rhombohedral Al4C3, P = 16 GPa; GGA-PBEsol; lattice constant a: 3.249 Å; lattice constant c: 24.27 Å; density: 3.232 g/cm³; mean distance to the nearest neighbour: 1.913 Å; shortest distance from Al to its first shell of neighbours: 1.870 Å; longest distance from Al to its first shell of neighbours: 2.108 Å; vs experiment: Al4C3 (R-3m) at ambient pressure: a = 3.338, c = 24.989 Å (X-ray diffraction), density 2.99 g/cm³ (theoretical density)